* hexagonal titanium(IV) selenide in P63mc, +1.6% biaxial strain parallel to (0001), zero out-of-plane strain: HSE06+D3(BJ) (remark: doubtful) calculated energy gap 0.3 eV [observed: unstrained TiSe2 (1T, normal state (1x1x1), P-3m1): band gap 0.08 eV (300 K, ARPES)]
* double perovskite Ba2YSbO6, under +2.25% shear between [110] and [001]: PBEsol calculated minimum vertical band gap 3.970 eV
* hexagonal CrIr3 in P63/mmc: PBEsol unit-cell parameter a 5.379 Å, lattice constant c 4.267 Å, ρ 19.53 g/cc, avg. NN distance rNN 2.626 Å, shortest Cr–neighbor distance in the first coordination shell 2.626 Å, longest center-to-vertex distance in the Cr coordination polyhedron 2.690 Å
* B1 aluminum monophosphide: BLYP incompressibility 79 GPa [observed: AlP (F-43m): bulk modulus 95 GPa]
* tetragonal Pb4MnSe2Te3 in I4mm, biaxial ε∥ = -2.4%, (001) plane: PBEsol (remark: not the ground state) V/N 28 A^3/atom
* Co4SiGe in Pmn21: r2SCAN ρ 8.540 g/cc, avg. NN distance rNN 2.323 Å, unit-cell parameter a 3.754 Å, b-axis lattice constant 4.937 Å, lattice constant c 7.060 Å, Co-site bond length averaged over the 13 nearest neighbours 2.539 Å
* tetragonal PbSnTe2 in P4/mmm: LDA (remark: doubtful: the gap is so narrow that the bands may be crossed or inverted) calculated minimum vertical band gap 0.057 eV
* Na4CdAs2 in R-3m, +2.4% biaxial strain in the (0001) plane, other dimensions held: DD-RSH-CAM calculated minimum vertical band gap 1.489 eV
* rhombohedral La3In3ZrTe8 in R-3m: PET-OMAD-S (machine-learned potential) formation enthalpy -0.9 eV per atom
* monoclinic In5P2As2Sb in C2: MACE-MPA-0 (machine-learned potential) (remark: without LO-TO splitting) highest Γ-point phonon frequency 305 cm^-1
* hexagonal MoIr3 in P63/mmc, biaxial ε∥ = -1.5%, (0001) plane: r2SCAN energy relative to the unstrained structure 15.75 meV per atom, average in-plane stress (tensile positive) -12.01 GPa
* BaYAgSe3 in Cmcm, +1% biaxial strain in the (001) plane: r2SCAN unit-cell parameter a 4.316 Å, b-axis lattice constant 14.36 Å, lattice constant c 10.69 Å, ρ 5.725 g/cc, avg. NN distance rNN 2.779 Å, shortest Ag–neighbor distance in the first coordination shell 2.616 Å [observed: BaYAgSe3 (Cmcm): a = 4.239 Å (single crystal, 115 K, single-crystal X-ray diffraction, on the paper's own axes)]
* tetragonal BaSrAu2S2H2 in P4mm: PET-MAD-S 1.6 (machine-learned potential) formation enthalpy -0.8 eV per atom
* hexagonal scandium monotelluride in P63/mmc, +1.5% biaxial strain parallel to (10-10), zero out-of-plane strain: PBEsol average DOS within approximately ±0.2 eV of the Fermi level 0.573 states/eV per atom, energy relative to the unstrained structure 4.814 meV per atom, average in-plane stress (tensile positive) 2.299 GPa
* post-perovskite magnesium metagermanate, biaxial ε∥ = -0.5%, (001) plane: LAK directional harmonic mean hole mass ⟨1/mh*⟩⁻¹ 1.615 m_0, energy relative to the unstrained structure 0.793 meV per atom, average in-plane stress (tensile positive) -2.245 GPa
* tetragonal Ti5MoCu4 in P4/mmm: r2SCAN formation enthalpy -0.1 eV per atom